DFT results

At the DFT-LDA level, PtS in P4_2/m, #84 (-3% uniaxial strain along [110]) (remark: doubtful: the gap is so narrow that the bands may be crossed or inverted) shows a calculated band gap of 0.08 eV. As measured, unstrained PtS (P42/mmc) has an optical gap of 1.4 eV (at an unstated temperature, by diffuse reflectance). At the GGA-PBEsol level, LiCoBr4 in I-4 shows a calculated band gap of 0.00 eV. At the sX-LDA level, Zn5Sn3Se8 in R-3m, #166 shows a calculated band gap of 0.00 eV. According to DD-r2SCANH, MgCd3Se4 in P-43m, #215 (on the lattice of MgCd3S4) has a calculated band gap of 2.95 eV. According to B3LYP, AlTe in R3m, #160 (at 3 GPa) has a calculated band gap of 1.70 eV. At the B3LYP level, Ga2Al3PAs4 in R3m, #160 shows a calculated band gap of 2.03 eV. According to r²SCAN, rhombohedral KNbO3 in R3m, #160 (+3% uniaxial strain along [11-20]) has a calculated band gap of 2.63 eV. At the HISS level, BeHgS2 in Pmc21 shows a calculated band gap of 2.56 eV. According to HSE, Ba2SiO4 in I4/mmm, #139 has a calculated band gap of 4.48 eV. According to HSE, MoWGe4 in Cmmm, #65 has a calculated band gap of 0.00 eV. At the HSE level, InGaP2 in P-4m2, #115 (4 + 4 superlattice) shows a calculated band gap of 1.82 eV. As measured, Ga0.5In0.5P (alloy, F-43m) has a band gap of 1.98 eV. According to HSE, Co7Al in Fm-3m has a calculated band gap of 0.00 eV. At the HSE level, HfPd2Mg in P6_3/mmc, #194 shows a calculated band gap of 0.00 eV. According to HSE06+D3(BJ), SiSTe in R-3m, #166 has a calculated band gap of 0.00 eV. At the HISS level, C3Si2 in Imm2, #44 shows a calculated band gap of 0.00 eV. According to LDA (VWN), Ba2Sn3O8 in C2/m, #12 has a calculated band gap of 2.19 eV.